crystal; symmetry; system; functional; remark; result; measured
TaP4 (101); P4/mmm; t_film = 5.4 Å; PBE; doubtful: it includes the strain energy of another functional's geometry; surface energy per unit area 0.59 J/m2; -
marcasite FeTe2 (001); Pnnm; t_film = 9.7 Å; vdW-DF-cx; doubtful: it includes the strain energy of another functional's geometry; surface energy per unit area 1.33 J/m2; -
Fe5Ni2; C2/m; (100) surface, 8.2 Å film; PBEsol; -; E_vac − EF 4.76 eV; -
Ti4CN3; R-3m; (11-20) surface, 7.5 Å film; LDA; doubtful: it includes the strain energy of another functional's geometry; surface energy per unit area 3.46 J/m2; -
Hf3Ti3N4O6; Amm2; neutral hafnium antisite on the titanium site (next to 3 N and 3 O), 48-atom cell, chemical potentials of the pure elements; r2SCAN+D3(BJ)-ATM; doubtful: it includes the strain energy of another functional's geometry; formation energy E_f -1.13 eV; -
Ruddlesden-Popper Ba2ZrS4 (100); -; t_film = 7.4 Å; HSE06@PBE; -; theoretical VBM–CBM gap 2.02 eV; -
LuScY2O6; Cm; -; MACE-MPA-0 (machine-learned potential); -; V/N 14.4 A^3/atom; -
MoO2; Fd-3m; (001) surface, 4.1 Å film; SevenNet-l3i5 (machine-learned potential); -; surface energy per unit area 0.68 J/m2; -
ScGaN2; P4/mmm; -; PBE; doubtful: it includes the strain energy of another functional's geometry; ΔH_mix relative to ScN (Fm-3m) and GaN (Fm-3m) 85.03 meV per atom; -
InGaN2 (11-20); P3m1; t_film = 10.1 Å; HSE06@PBE; -; theoretical VBM–CBM gap 1.66 eV; In0.5Ga0.5N (alloy, wurtzite, P63mc): band gap 1.75 eV (film, 295 K, optical absorption)
C49-TiSi2; -; gallium-for-silicon substitution (12-fold site), 12.5% Ga-doped; LDA; -; DOS near EF (about ±0.4 eV) 0.276 states/eV per atom; -
Ta2O5 (010); Pmmn; t_film = 6.6 Å; revPBE; -; ionization energy 5.31 eV; -
PtNiGe (100); I-4m2; t_film = 5.8 Å; PBE; -; theoretical VBM–CBM gap 0.00 eV; -
GaAlNP (11-20); P3m1; t_film = 8.6 Å; RPBE; -; ionization energy 4.89 eV; -
CaGaGeH; P3m1; zinc-for-gallium substitution, substitution level 1/9; revPBE+D3(BJ); doubtful: the k-points may have missed a band edge, or a crossing of bands; theoretical maximum gap around the Fermi energy 0.492 eV; -
Cr3NiSb4; P-3m1; As substituting for Sb (next to 6 Cr), 25% As; PBEsol; -; "DOS near EF (about ±0.4 eV) 0.706 states/eV per atom; spin polarization P close to the Fermi level 2.63 %; net spin magnetization integrated over the cell 7.79 μ_B; highest spin moment of any atom 2.620 μ_B"; -
BN; Fmm2; nanosheet, 4-layer slab; rev-vdW-DF2; -; electron affinity 2.19 eV; BN (cubic, F-43m): electron affinity -0.3 eV
rocksalt HfC; Fm-3m; -; PBEsol; -; "DOS near EF (about ±0.4 eV) 0.148 states/eV per atom; directionally averaged bare plasma frequency 3.529 eV; orientationally averaged ρλ figure of merit 27.29 10⁻¹⁶ Ω m²"; -
Ba2SrSi6N2O12; P3; -; MACE-MPA-0+D3(BJ) (machine-learned potential); -; formation energy -2.91 eV/atom; -
Li2CuO2 (010); Immm; t_film = 3.6 Å; LDA; -; ionization energy 3.14 eV; -
Ba5Sn3; Fmmm; -; r2SCAN; -; DOS near EF (about ±0.4 eV) 0.460 states/eV per atom; -
corundum V2O3; -; -; PBE; doubtful: it includes the strain energy of another functional's geometry; formation energy -2.27 eV/atom; formation enthalpy -1210 kJ/mol (298 K)
FeAlF5 (100); Immm; t_film = 5.4 Å; PBEsol; -; E_vac − EF 4.48 eV; -
Zn2SeTe; P3m1; -; GLLB-SC; -; effective mass of electrons 0.13 m₀; -